Computed values

At the DFT-LDA level, YWO4 (Cmmm) shows a volume of 12.4 Å³ per atom.
Experimentally, BiTe (P-3m1) has a volume of 33.94 Å³/atom (diffraction). At the PET-MAD-S 1.6 (machine-learned potential) level, BiTe (P63/mmc) shows a volume of 42.0 Å³ per atom.
According to GFN1-xTB (tight binding), InGaAl2P4 (R3m) has a volume of 22.8 Å³ per atom.
At the MACE-MPA-0 (machine-learned potential) level, Ba2CuFeO3S (P4/nmm) (-3.6% biaxial strain in the (100) plane) shows a volume of 16.4 Å³ per atom.
According to DFT (PBEsol), VNi4Si5 (P3m1) has a volume of 12.9 Å³ per atom.
At the HSE06 hybrid DFT level, Ti2W3Ni (C2) shows a volume of 15.4 Å³ per atom.
At the DFT (PBEsol) level, IrPtNiGa (P4/nmm) shows a volume of 13.3 Å³ per atom.
At the SevenNet-l3i5 (machine-learned potential) level, RuGa2 (Fddd) (+1% biaxial strain in the (001) plane) shows a volume of 14.6 Å³ per atom.
As measured, Sb2SeTe2 (R-3m) has a volume of 30.32 Å³/atom (302 K, diffraction). According to r2SCAN+D3(BJ), tetradymite-type Sb2SeTe2 (R-3m) has a volume of 30.8 Å³ per atom.
According to optB88-vdW, Ru3Ag2Cu2 (I4mm) has a volume of 14.5 Å³ per atom.
According to DFT (PBEsol), CsAsH (C2/m) has a volume of 27.4 Å³ per atom.
At the r2SCAN meta-GGA level, Ca3RuO6 (C2/m) shows a volume of 13.0 Å³ per atom.